A15 SnV<sub>3</sub> (Pm-3n) by MS1 -> average volume per atom 15 Å3/atom; vs experiment: volume = 15.23 Å³/atom (diffraction)
SnPbSSe (R3m) by DFT (PBEsol) -> E<sub>form</sub> -0.5 eV atom⁻¹
D022 Al<sub>3</sub>Ta, -1.5% biaxial strain in the (100) plane, other dimensions held by rSCAN -> density of electronic states g(E) within roughly 0.2 eV on either side of the Fermi level 0.143 states/eV per atom
Al<sub>6</sub>P<sub>4</sub>AsSb (P3m1) by HISS -> calculated bandgap energy 1.1 eV
Sr3Al2As4 (C2/c) by HSEsol -> calculated bandgap energy 1.8 eV
Al<sub>2</sub>Zn<sub>2</sub>Sr (I4/mmm) by MS-PBEl (remark: doubtful: it includes the strain energy of another functional's geometry) -> E<sub>form</sub> -0.3 eV atom⁻¹
BiZnNa (P6<sub>3</sub>mc) by DFT (PBEsol) -> ρ 6.849 g/cm3, mean nearest-neighbour distance 2.890 Å, unit cell dimension a 4.695 Å, length of lattice vector c 7.552 Å, mean distance d<sub>avg</sub> of the 10 nearest atoms from the Bi site 3.131 Å
Pd<sub>2</sub>NiTi<sub>3</sub>Ge<sub>3</sub> (Amm2), +4.5% uniaxial strain along [100], other dimensions held by r2SCAN meta-GGA (remark: without LO-TO splitting) -> ω<sub>max</sub>(Γ) 261 cm-1
Ge<sub>3</sub>Si<sub>2</sub>C (P3m1) by SevenNet-0 (machine-learned potential) (remark: without LO-TO splitting) -> ω<sub>max</sub>(Γ) 677 cm-1
Be<sub>2</sub>PN<sub>3</sub> (Cmc2<sub>1</sub>), -0.75% uniaxial strain along [001] by r2SCAN meta-GGA -> softest optical mode frequency at q = 0 (negative if unstable) 333.3 cm-1, average high-frequency dielectric constant 4.338, directionally averaged long-wavelength refractive index 2.083
InAlN2 (Pmn21), -1.6% uniaxial strain along [010] by r2SCAN meta-GGA -> strain energy 2.613 meV per atom, uniaxial stress σ (positive in tension) -4.019 GPa
ZnMg<sub>2</sub>O<sub>3</sub> (Immm), +1.6% uniaxial strain along [001] by r2SCAN meta-GGA -> strain energy 2.059 meV per atom, uniaxial stress σ (positive in tension) 4.404 GPa
In<sub>2</sub>ZnY (P4/mmm) by DFT (PBEsol) -> ρ<sub>0λ</sub> averaged over transport directions 16.01 10⁻¹⁶ Ω m², ρλ figure of merit for basal-plane transport 15.91 10⁻¹⁶ Ω m², ρ<sub>0λ</sub> along c 16.22 10⁻¹⁶ Ω m², ν<sub>H</sub> 0.230, longitudinal wave velocity of the polycrystalline aggregate 4.201 km s⁻¹, polycrystalline transverse sound velocity 2.486 km s⁻¹
Al<sub>2</sub>Au<sub>2</sub>MgSr (P-3m1) by DFT (PBEsol) -> bulk modulus K 68 GPa
B20 RuSi, +2.25% biaxial strain in the (001) plane by r2SCAN meta-GGA -> average volume per atom 13 Å3/atom
Ni<sub>3</sub>PtSr<sub>2</sub> (R-3m) by DFT (PBEsol) -> bulk modulus K 101 GPa